Q: What does r2SCAN+D3(BJ) give for Ba2AlInO5 (Fmm2, No. 42)?
A: The mean atomic volume is 15 Å^3/atom.
Measurements on Ba2AlInO5 (P63/mmc) find a volume of 15.78 Å³/atom (diffraction).

Task: estimate the optB88-vdW result for WMo2Se2Te4 (P3m1, No. 156) ((0001) biaxial strain, ε = -2%).
Answer: mean atomic volume 25 Å^3/atom

Task: estimate the LDA result for stannite-type Cu2HgSnSe4.
Answer: mean atomic volume 24 Å^3/atom
When it is measured, the volume is 24.25 Å³/atom (diffraction).

Q: What does r2SCAN give for SrZn3Al (I4mm, No. 107)?
A: The mean atomic volume is 21 Å^3/atom.

Task: estimate the MACE-MPA-0 (machine-learned potential) result for CaB2TiO6 (R-3c, No. 167).
Answer: mean atomic volume 11 Å^3/atom

Task: estimate the LDA+U result for GdTeSe2O (P4/nmm, No. 129).
Answer: mean atomic volume 22 Å^3/atom

Q: What does HSE06 give for CoPtSi2 (Pmc21)?
A: The mean atomic volume is 13 Å^3/atom.

Task: estimate the HSE06+D3(BJ) result for In4TeSeS2 (Cm, No. 8).
Answer: mean atomic volume 29 Å^3/atom

Task: estimate the SevenNet-0 (machine-learned potential) result for Sb6O8S (R-3, No. 148).
Answer: mean atomic volume 19 Å^3/atom

Q: What does PBEsol give for BiInSe2 (R3m, No. 160)?
A: The mean atomic volume is 28 Å^3/atom.

Q: What does r2SCAN give for TaNb2W3 (P4/mmm, No. 123)?
A: The mean atomic volume is 17 Å^3/atom.

Q: What does bond-order (force field) give for Cd5Se3Te2 (R3m, No. 160) (uniaxial strain ε = +1.5% along [0001])?
A: The mean atomic volume is 30 Å^3/atom.

Task: estimate the PBEsol result for LiCd2Ti6C3 (Cm, No. 8).
Answer: mean atomic volume 15 Å^3/atom

Task: estimate the r2SCAN+SOC result for BiSc2AlN4 (Pmmm, No. 47).
Answer: mean atomic volume 12 Å^3/atom

Q: What does r2SCAN give for Cs2NaTaTeSe3 (Cm)?
A: The mean atomic volume is 38 Å^3/atom.

Q: What does r2SCAN+SOC give for Rb2MgCdF6 (Fm-3m, No. 225) ((001) biaxial strain, ε = +0.75%)?
A: The mean atomic volume is 15 Å^3/atom.